First-principles data

hybrid DFT (HSE06) predicts that orthorhombic Zn2TiO4 (Pbam) has a calculated band gap of 3.89 eV. Experiment gives Zn2TiO4 (cubic inverse spinel, Fd-3m) an optical gap of 3.56 eV (direct Tauc plot, phase assigned within multiphase powder, diffuse reflectance Tauc plot). DFT (PBEsol) gives cubic ordered Al0.25In0.75N (Pm-3m) a calculated band gap of 0.57 eV. hybrid DFT (HSE06) predicts that RbC (Immm) has a calculated band gap of 4.40 eV. hybrid DFT (HSE06) gives cubic ordered Cd0.75Zn0.25Te (P-43m) a calculated band gap of 1.66 eV. DFT (PBEsol) gives orthorhombic Sc2Se2Te (Immm) a calculated band gap of 0.36 eV. HISS predicts that La2Al3Sn (Pmm2) has a calculated band gap of 0.00 eV. DFT (r2SCAN) predicts that K3NaAg2Te3 (Amm2) has a calculated band gap of 0.71 eV. rev-vdW-DF2 predicts that SiSbH (R3m) (remark: doubtful: two programs disagree under rev-vdW-DF2) has a calculated band gap of 1.28 eV. DFT (r2SCAN) predicts that rhombohedral Ba2AuCu (R3m) (uniaxially strained by +1.2% along [1-100]) has a calculated band gap of 0.00 eV. SCAN0 gives AgCuMgSiSe4 (I-4) a calculated band gap of 2.82 eV. optB88-vdW gives cubic Nb4Rh4Sn3Sb (P-43m) (+0.5% (111) biaxial strain) a calculated band gap of 0.00 eV. HISS predicts that KCdSbBrCl5 (P1) has a calculated band gap of 4.52 eV. HSE12s gives tetragonal FeGa2Se4 (P-42m) (remark: not the ground state) a calculated band gap of 1.84 eV. DFT (LDA) predicts that rhombohedral Ca2Co3Au (R-3m) has a calculated band gap of 0.00 eV. r²SCAN+SOC predicts that monoclinic HfB (P2_1/m) has a calculated band gap of 0.00 eV. As measured, HfB (phase not stated) has a band gap of 0 eV (a metal, no gap). WC gives Si-III (P = 8 GPa) a calculated band gap of 0.00 eV. In experiments on Si (Ia-3) at ambient pressure, the band gap is 0.03 eV (far-infrared transmission).